Calculated properties

compound & space group & system & method & result \\
\hline
YGG garnet & - & pH: 7 & a Pourbaix diagram (r²SCAN, with tabulated energies of ions and oxides) & Pourbaix decomposition energy at pH 7 and 1.23 V 0.01 eV atom⁻¹; proportion of atoms other than O and H forming aqueous or gaseous species at 1.23 V and pH 7 38 %; V(O-containing solid products)/V(parent) at pH 7, E = 1.23 V 0.6 \\
In7AlBi8 & F-43m & - & r²SCAN+rVV10 & bulk modulus B0 39 GPa \\
D019 MoIr₃ & - & (101̄0) surface plane & r2SCAN meta-GGA & surface formation energy 3.06 J m⁻² \\
hexagonal ThRhGa & P6̄2m & - & r2SCAN meta-GGA & mean atomic volume 20.3 Å³ per atom \\